Formula  Symmetry  Method  Remark  Formation energy from the elements [eV per atom]  experimental value
ordered Ti0.5Zr0.5O2  P21/c  vdW-DF-cx  doubtful: it includes the strain energy of another functional's geometry  -3.4  ZrTiO4 (alloy, Pbcn): formation enthalpy -2024 kJ/mol, or -3.496 eV/atom (298.15 K, oxide-melt solution calorimetry)